Computed values

orthorhombic VMo<sub>2</sub>WS<sub>8</sub> (Imm2, no. 44), +2.25% shear strain between [001] and [010] by DFT (PBE) -> calculated band gap E<sub>g</sub> 0.0 eV
trigonal Sb<sub>2</sub>GaP<sub>3</sub> (P3m1, no. 156) by HSE06@PBE -> calculated band gap E<sub>g</sub> 0.6 eV
rock-salt NaBr (Fm-3m), +1.2% biaxial strain in the (001) plane by PBE+D3(BJ) -> lowest ω<sub>opt</sub>(Γ) (< 0 if imaginary) 132.0 cm-1, average high-frequency dielectric constant 2.885, long-wavelength refractive index n<sub>∞</sub> averaged over polarisation directions 1.698, extraordinary minus ordinary refractive index -0.003 [observed: unstrained NaBr (B1, Fm-3m): refractive index = 1.6412 (at 589 nm); unstrained NaBr (rocksalt, Fm-3m): electronic permittivity = 2.6 (long-wavelength electronic)]
monoclinic ordered GeS0.25Se0.25Te0.5 (Pm), +2.25% shear strain between [100] and [010] by DFT (PBE) (remark: doubtful: the gap is so narrow that the bands may be inverted) -> harmonic mean of the directional hole effective masses 0.193 m₀
trigonal Ge<sub>7</sub>Sn (P3m1, no. 156), +3% biaxial strain in the (0001) plane by DFT (PBE) -> out-of-plane strain normal to (0001) -0.974 %
tetragonal InHF<sub>2</sub> (P4/mmm, no. 123) by DFT (PBEsol) -> volume 16 A^3/atom
trigonal Ga<sub>4</sub>TeSe<sub>3</sub> (P3m1, no. 156), +0.75% shear strain between [1-100] and [0001] by PBE+D3(BJ) -> harmonic mean of the directional hole effective masses 0.150 m₀, E<sub>strained</sub> − E<sub>unstrained</sub> 0.051 meV/atom, shearing stress (τ) 0.075 GPa
trigonal Ge<sub>3</sub>Si (P3m1, no. 156), -1.5% biaxial strain in the (0001) plane by DFT-LDA -> volume 21 A^3/atom
trigonal Sn<sub>6</sub>Cu<sub>5</sub>Ag (P-3m1, no. 164) by AM05 -> electronic density of states near the Fermi level (within about 0.4 eV) 0.325 states/eV per atom
cubic CsRb<sub>3</sub>Cl<sub>3</sub>I (Pm-3m, no. 221) by DFT (PBE) -> lattice parameter a 7.040 angstrom, theoretical density 2.963 g/cm^3, ⟨d<sub>NN</sub>⟩ 3.520 angstrom, shortest Cl nearest-neighbour distance 3.520 angstrom, maximum first-shell Cl–neighbour separation r<sub>max</sub> 3.520 angstrom
hexagonal FeTaGe (P-62m, no. 189), spins alternating (0001) planes by DFT (PBEsol) -> electronic density of states near the Fermi level (within about 0.4 eV) 0.678 states/eV per atom, largest local magnetic moment (spin contribution) 1.326 Bohr magnetons, ΔE relative to the FM-initialized calculation -2.99 meV per Fe atom
tetragonal ditantalum silicide (Ta<sub>2</sub>Si) (I4/mcm, no. 140), -1% biaxial strain in the (100) plane by MACE-MPA-0 (machine-learned potential) (remark: without LO-TO splitting) -> highest phonon wavenumber at q = 0 (without LO–TO splitting) 388 cm-1
InAlN2 (Pna21), +2% uniaxial strain along [010] by DFT (r2SCAN) -> volume 13 A^3/atom
ZrSeTe, 2D sheet by DFT (PBEsol) -> electronic density of states near the Fermi level (within about 0.2 eV) 0.277 states/eV per atom
Ta2Nb3N5 (Cm), +1% biaxial strain in the (001) plane by PET-MAD-S 1.6 (machine-learned potential) -> E<sub>strained</sub> − E<sub>unstrained</sub> 4.005 meV/atom, mean in-plane stress (negative in compression) 5.974 GPa
hexagonal lanthana (La<sub>2</sub>O<sub>3</sub>) (P6/mmm, no. 191), started as P321 by DFT (PBEsol) (remark: doubtful: it includes the strain energy of another functional's geometry) -> E − E(P-3m1) 247.3 meV/atom
W<sub>2</sub>S<sub>3</sub>Te, 2D sheet by DFT (PBE) (remark: doubtful) -> valence band maximum below the vacuum level 4.9 eV
lacunar spinel GaMo<sub>4</sub>Se<sub>8</sub>, -0.8% biaxial strain in the (001) plane by DFT-LDA (remark: doubtful) -> electronic density of states near the Fermi level (within about 0.4 eV) 0.387 states/eV per atom
cubic silicon nitride, +1% biaxial strain in the (001) plane by PET-OMat-S (machine-learned potential) -> E<sub>strained</sub> − E<sub>unstrained</sub> 2.945 meV/atom, mean in-plane stress (negative in compression) 5.476 GPa
monoclinic Ga<sub>2</sub>PAs (Cm, no. 8) by DFT-LDA -> volume 21 A^3/atom
cubic potassium cadmium fluoride (Pm-3m, no. 221) by DFT (PBEsol) -> volume 17 A^3/atom [observed: KCdF3 (Pnma): volume = 16.13 Å³/atom (diffraction)]
BiSbSTe<sub>2</sub>, 2D sheet by DFT (r2SCAN) -> calculated band gap E<sub>g</sub> 1.0 eV
rhombohedral CuK<sub>5</sub>Sb<sub>2</sub> (R-3m, no. 166), +1.2% biaxial strain in the (0001) plane by DFT (PBEsol) -> volume 36 A^3/atom
BaMoP2O8 (C2/m), +2% biaxial strain in the (001) plane by DFT-LDA -> net spin moment 0.2 μ_B/atom
tetragonal Mo<sub>2</sub>NbHf<sub>2</sub>C<sub>5</sub> (I4/mmm, no. 139) by DFT (PBE) -> E<sub>f</sub> -0.5 eV/atom
hexagonal FeCu (P-6m2, no. 187) by DFT (PBE) -> electronic density of states near the Fermi level (within about 0.2 eV) 0.774 states/eV per atom, average Fermi velocity 3.773 10⁵ m/s, spin polarisation in the vicinity of the Fermi level -45.80 %, largest local magnetic moment (spin contribution) 2.451 Bohr magnetons [observed: Fe0.5Cu0.5 (alloy, Fm-3m): ordered moment = 2.35 μB (for Fe, low-temperature saturation magnetization)]
tetragonal Zr<sub>2</sub>SrBaO<sub>6</sub> (P4/mmm, no. 123), +2% biaxial strain in the (001) plane by PET-MAD-S 1.6 (machine-learned potential) -> E<sub>strained</sub> − E<sub>unstrained</sub> 12.24 meV/atom, mean in-plane stress (negative in compression) 6.457 GPa
orthorhombic Ti<sub>2</sub>PbSrO<sub>6</sub> (Pmm2, no. 25) by DFT (PBEsol) -> bulk modulus B 122 GPa
cubic tungsten disilicide (WSi<sub>2</sub>) (Fm-3m, no. 225) by DFT (PBEsol) -> electronic density of states near the Fermi level (within about 0.2 eV) 0.786 states/eV per atom, total energy with respect to the MoSi<sub>2</sub> structure type 921.6 meV/atom
orthorhombic Ti<sub>3</sub>SrBa<sub>2</sub>O<sub>9</sub> (Amm2, no. 38) by DFT (PBE) -> E<sub>f</sub> -3.1 eV/atom
monoclinic BAl<sub>3</sub>As<sub>4</sub> (Pm, no. 6) by GFN1-xTB (tight binding) -> volume 19 A^3/atom
orthorhombic TiHfGe<sub>2</sub>Si<sub>2</sub> (F222, no. 22) by DFT-LDA (remark: doubtful: it includes the strain energy of another functional's geometry) -> E<sub>f</sub> -0.6 eV/atom